Calculated properties

NiAl₅ in C2/m, #12; PBE; minimum first-shell distance around Al 2.624 Å; longest Al bond length in the first coordination shell 3.016 Å
CoPtNi2Si4 in Pm, -2% biaxial strain in the (001) plane; PBEsol; near-Fermi-level density of states (DOS, window half-width ≈ 0.2 eV) 0.291 states/eV per atom; E_strained − E_unstrained 11.08 meV/atom; mean in-plane normal stress in the tension-positive convention -7.218 GPa
L10 FeNi, (001) in-plane biaxial strain of +2%, no out-of-plane cell relaxation; LDA (VWN); magnetization M 1.59 μB/atom [experimental value: unstrained Fe0.5Ni0.5 (alloy, Fm-3m): saturation moment per atom 1.65 μB (magnetisation)]
HfGe₂TiO₈ in C2/m, #12, (010) in-plane biaxial strain of +2%, no out-of-plane cell relaxation; PBEsol; orientationally averaged effective hole mass (harmonic average) 1.929 m₀; E_strained − E_unstrained 11.29 meV/atom; mean in-plane normal stress in the tension-positive convention 8.548 GPa
SmCo₂Ge₂ in I4/mmm, #139, (001)-plane biaxial strain: -0.8%; PBEsol; cell volume per atom 15.7 Å3/atom
VMo₃N₄ in P2/m, #10; PET-MAD-S 1.6 (machine-learned potential) (remark: without LO-TO splitting); maximum zone-center phonon frequency (no LO-TO splitting) 576 cm⁻¹
tantalum diselenide in Pa3̄, #205; r2SCAN+rVV10; near-Fermi-level density of states (DOS, window half-width ≈ 0.4 eV) 0.929 states/eV per atom; GH 41.90 GPa; Young's modulus (Voigt–Reuss–Hill average) 112.4 GPa; energy relative to the 2H phase 468.8 meV/atom; Poisson's ratio from the Hill-averaged bulk and shear moduli 0.341; longitudinal acoustic velocity (polycrystalline average) 4.443 km/s
2H-MoTe2 in P63/mmc, +1.5% biaxial strain in the (0001) plane; LDA (remark: without LO-TO splitting); maximum zone-center phonon frequency (no LO-TO splitting) 290 cm⁻¹ [experimental value: unstrained MoTe2 (P63/mmc): highest zone-centre phonon 290 cm⁻¹ (micro-Raman)]
ScNb₂VB₄ in P1, #1, ordered, space group P1, 50% unlike pairs; r2SCAN+rVV10; ΔHf -0.74 eV/atom
YScTa₂O₈ in I4̄, #82; PBE; ΔHf -3.19 eV/atom
AuTe₂I in Pmma, #51, (001) in-plane biaxial strain of -3%, no out-of-plane cell relaxation; PBEsol; calculated bandgap 0.00 eV
β-stannous fluoride; PBEsol; orientationally averaged effective hole mass (harmonic average) 1.628 m₀
Au₂CuSn in P3m1, #156, P = 8 GPa; r²SCAN; near-Fermi-level density of states (DOS, window half-width ≈ 0.4 eV) 0.341 states/eV per atom
HfNbS₄, 2D sheet, in-plane εxx = εyy = +2%; LDA; near-Fermi-level density of states (DOS, window half-width ≈ 0.2 eV) 0.489 states/eV per atom
Au₂HgSiTe₄ in I4̄2m, #121; SevenNet-0 (machine-learned potential); elastic stiffness coefficient c44 4.86 GPa; Poisson's ratio from the Hill-averaged bulk and shear moduli 0.441; longitudinal acoustic velocity (polycrystalline average) 2.647 km/s; transverse wave speed cT in a polycrystalline solid 0.862 km/s; elastic Debye temperature θD 92.00 K
fluorite-type cobalt disilicide; LDA; cell volume per atom 12.3 Å3/atom [experimental value: volume 12.87 Å³/atom (diffraction)]